Computed values

[RPBE] HfSiC2 (R3m, rhombohedral), (11-20) surface, 6.6 Å thick layer: calculated E_gap = 0.86 eV
[DFT (PBEsol)] costibite (cobalt antimony sulfide), (100) surface, 3.6 Å thick layer: calculated E_gap = 0.22 eV; vs experiment: CoSbS (Pbca): optical gap = 0.62 eV (roughly, below 200 K, by extrapolating the optical absorption edge, on a single crystal)